First-principles data

FeNi (I4_1/amd) by DFT (r2SCAN) => largest atomic magnetic moment 3.02 μB, saturation magnetization 1.90 T, absolute DOS spin polarization at E_F 69 %, FM stabilisation energy against the most favourable competing order 108 meV per magnetic atom [experiment: Fe0.5Ni0.5 (alloy, Fm-3m): ordered moment 2.6 μB (for Fe, neutron diffraction and magnetometry); FeNi (Fm-3m): saturation magnetisation 1.6 T (300 K, saturation flux density, quasi-static)]
K4CuHgO4 (Imma) by r2SCAN+rVV10 (remark: the magnetic order is undecided) => largest atomic magnetic moment 0.51 μB, saturation magnetization 0.04 T, absolute DOS spin polarization at E_F 25 %, FM stabilisation energy against the most favourable competing order 0.1 meV per magnetic atom
NaVMoCl6 (P312) by r2SCAN+U+rVV10 => largest atomic magnetic moment 2.41 μB, saturation magnetization 0.00 T, FM stabilisation energy against the most favourable competing order -439 meV per magnetic atom
Sr3NiPtO6 (R-3c) by r2SCAN+U => largest atomic magnetic moment 1.70 μB, saturation magnetization 0.00 T, FM stabilisation energy against the most favourable competing order -1 meV per magnetic atom
molybdenum(IV) oxide (MoO2) (C2/m) by r2SCAN+U => largest atomic magnetic moment 1.30 μB, saturation magnetization 0.63 T, absolute DOS spin polarization at E_F 100 %, FM stabilisation energy against the most favourable competing order 24 meV per magnetic atom
dicopper trioxide (Cu2O3) (R-3c) by DFT (r2SCAN) => largest atomic magnetic moment 0.83 μB, saturation magnetization 0.00 T, FM stabilisation energy against the most favourable competing order -133 meV per magnetic atom
Li3MnFe2F12 (P2_12_12) by r2SCAN+U (remark: the magnetic order is undecided) => largest atomic magnetic moment 4.05 μB, saturation magnetization 0.24 T, FM stabilisation energy against the most favourable competing order -38 meV per magnetic atom
Mn3Co3Si2 (Im-3m) by DFT (PBE) => largest atomic magnetic moment 2.31 μB, saturation magnetization 0.00 T, absolute DOS spin polarization at E_F 0.0 %, FM stabilisation energy against the most favourable competing order -39 meV per magnetic atom
RbFeCl3 (C2/c) by r2SCAN+U => largest atomic magnetic moment 3.60 μB, saturation magnetization 0.00 T, FM stabilisation energy against the most favourable competing order -1 meV per magnetic atom [experiment: RbFeCl3 (P63/mmc): ordered moment 2 μB (for Fe, 1.6 K, neutron powder diffraction)]
TbMnCrO6 (Cmcm) by r2SCAN+U (remark: 4f moments left out) => largest atomic magnetic moment 2.49 μB, saturation magnetization 0.00 T, FM stabilisation energy against the most favourable competing order -13 meV per magnetic atom
RbGd2F7 (C2/c) by DFT (PBE) => largest atomic magnetic moment 6.82 μB, saturation magnetization 0.00 T, FM stabilisation energy against the most favourable competing order 0.0 meV per magnetic atom
MnRh2Be (P4/mmm) by DFT (PBE) => largest atomic magnetic moment 3.10 μB, saturation magnetization 0.00 T, absolute DOS spin polarization at E_F 0.0 %, FM stabilisation energy against the most favourable competing order -213 meV per magnetic atom